Calculated properties

Task: estimate the HSE06 hybrid DFT result for In substituting for Si (next to 2 Ge and 2 Si) in SnGe3Si6 (space group I-4m2) (1 in 30).
Answer: calculated largest gap near EF 0.614 eV and calculated ε(lowest unoccupied) − ε(highest occupied) 0.000 eV

Q: What does HSE06 hybrid DFT give for InGa3Sb4 (space group Pmm2)?
A: The calculated largest gap near EF is 0.491 eV and the calculated ε(lowest unoccupied) − ε(highest occupied) is 0.491 eV.
Experiment gives Ga0.75In0.25Sb (alloy, F-43m) a band gap of 0.5 eV (polycrystal, 300 K, electrical and optical).

Task: estimate the HSE06 hybrid DFT result for In2Ga3Al3N8 (space group Cm).
Answer: calculated largest gap near EF 2.609 eV and calculated ε(lowest unoccupied) − ε(highest occupied) 2.609 eV

Task: estimate the HSE06 hybrid DFT result for a neutral gallium monovacancy (site 3 of 3) in InGa6P7 (space group Imm2) (28-site supercell).
Answer: calculated largest gap near EF 1.385 eV and calculated ε(lowest unoccupied) − ε(highest occupied) 0.000 eV

Q: What does r2SCAN meta-GGA give for a barium substitutional on potassium (site 3 of 3) in potassium sulphite (space group P-3m1) (substituted fraction x = 1/12) (remark: doubtful: the cell's symmetry or starting geometry may have kept it from a lower structure)?
A: The calculated largest gap near EF is 4.492 eV and the calculated ε(lowest unoccupied) − ε(highest occupied) is 0.000 eV.

Task: estimate the HSE06 hybrid DFT result for a neutral magnesium antisite on the tin site in MgGaSnN3 (space group Cc) (36-site supercell).
Answer: calculated largest gap near EF 1.199 eV, calculated ε(lowest unoccupied) − ε(highest occupied) 0.935 eV, total magnetic moment per cell 2 Bohr magnetons and maximum local spin moment 0.653 Bohr magnetons

Task: estimate the HSE06 hybrid DFT result for a carbon substitutional on nitrogen (site 3 of 4) in Ga3N2P (space group Cm) (substituted fraction x = 1/12).
Answer: calculated largest gap near EF 0.732 eV and calculated ε(lowest unoccupied) − ε(highest occupied) 0.000 eV

Q: What does DFT-LDA give for Ca4GeSe5 (space group I4)?
A: The calculated largest gap near EF is 2.036 eV and the calculated ε(lowest unoccupied) − ε(highest occupied) is 2.036 eV.

Q: What does HSE06 hybrid DFT give for Au substituting for Pb (next to 4 S and 2 Se) in Pb2SSe (space group P4mm) (6.25% Au)?
A: The calculated largest gap near EF is 0.872 eV and the calculated ε(lowest unoccupied) − ε(highest occupied) is 0.000 eV.
When undoped PbS0.5Se0.5 (alloy, Fm-3m) is measured, the band gap is 0.33 eV (300 K).

Task: estimate the r2SCAN meta-GGA result for MgSc6HfN8 (space group C2/m).
Answer: calculated largest gap near EF 0.634 eV and calculated ε(lowest unoccupied) − ε(highest occupied) 0.634 eV

Task: estimate the HSE06 hybrid DFT result for an arsenic substitutional on tellurium in Cu2CdSiS2Te2 (space group C2) (substituted fraction x = 1/8).
Answer: calculated largest gap near EF 1.529 eV and calculated ε(lowest unoccupied) − ε(highest occupied) 0.000 eV

Q: What does HSE06 hybrid DFT give for Ga substituting for As in Sb2AsS2 (space group C2/m) (16.7% Ga)?
A: The calculated largest gap near EF is 0.961 eV and the calculated ε(lowest unoccupied) − ε(highest occupied) is 0.961 eV.

Task: estimate the r2SCAN meta-GGA result for a phosphorus substitutional on sulfur (site 2 of 3) in Zn8S3Se5 (space group R3m) (substituted fraction x = 1/9).
Answer: calculated largest gap near EF 1.844 eV and calculated ε(lowest unoccupied) − ε(highest occupied) 0.000 eV

Task: estimate the r2SCAN+rVV10 result for an ultrathin sheet of aluminium sulfide.
Answer: calculated largest gap near EF 3.613 eV and calculated ε(lowest unoccupied) − ε(highest occupied) 3.613 eV

Task: estimate the HSE06+D3(BJ) result for Cu2HfBr6 (space group R-3).
Answer: calculated largest gap near EF 2.879 eV and calculated ε(lowest unoccupied) − ε(highest occupied) 2.879 eV

Task: estimate the HSE06 hybrid DFT result for Sc4In2AlN7 (space group Imm2).
Answer: calculated largest gap near EF 2.410 eV and calculated ε(lowest unoccupied) − ε(highest occupied) 2.410 eV

Task: estimate the TASK result for a selenium substitutional on bromine (site 1 of 3) in KTl4Br5 (space group Immm) (substituted fraction x = 1/15).
Answer: calculated largest gap near EF 3.836 eV and calculated ε(lowest unoccupied) − ε(highest occupied) 0.000 eV

Task: estimate the HSE06 hybrid DFT result for a neutral sodium monovacancy in Na2H4AlO4Cl (space group P4/nmm) (48-site supercell).
Answer: calculated largest gap near EF 5.929 eV, calculated ε(lowest unoccupied) − ε(highest occupied) 0.034 eV, total magnetic moment per cell 1 Bohr magnetons and maximum local spin moment 0.152 Bohr magnetons

Task: estimate the HISS result for Ga3Al5As6Sb2 (space group Cm).
Answer: calculated largest gap near EF 1.020 eV and calculated ε(lowest unoccupied) − ε(highest occupied) 1.020 eV

Task: estimate the HSE06+D3(BJ) result for an arsenic substitutional on sulfur (next to 1 Hf and 2 Sn) in HfSn3S2Se6 (space group Pm) (substituted fraction x = 1/4).
Answer: calculated largest gap near EF 0.293 eV and calculated ε(lowest unoccupied) − ε(highest occupied) 0.000 eV

Q: What does HSE06 hybrid DFT give for M'-YTaO4 (space group P2/c)?
A: The calculated largest gap near EF is 5.765 eV and the calculated ε(lowest unoccupied) − ε(highest occupied) is 5.765 eV.
Experiment gives YTaO4 (P2/c) a band gap of 5.1 eV (powder, absorption edge and luminescence excitation).

Q: What does HSE06+D3(BJ) give for alpha-technetium trichloride (remark: doubtful: the cells may be in different spin or electronic states, so their differences needn't come from the stated change)?
A: The calculated largest gap near EF is 1.265 eV and the calculated ε(lowest unoccupied) − ε(highest occupied) is 1.265 eV.

Task: estimate the vdW-DF3-opt1 result for an arsenic substitutional on sulfur (next to 2 Cd and 2 Zn) in Cd3Zn3S2Se4 (space group Pm) (substituted fraction x = 1/4).
Answer: calculated largest gap near EF 0.382 eV and calculated ε(lowest unoccupied) − ε(highest occupied) 0.000 eV

Task: estimate the HSE12s result for calcium fluoride (space group Pnma).
Answer: calculated largest gap near EF 10.39 eV and calculated ε(lowest unoccupied) − ε(highest occupied) 10.39 eV
As measured, CaF2 (Fm-3m) has a band gap of 12.1 eV (bulk).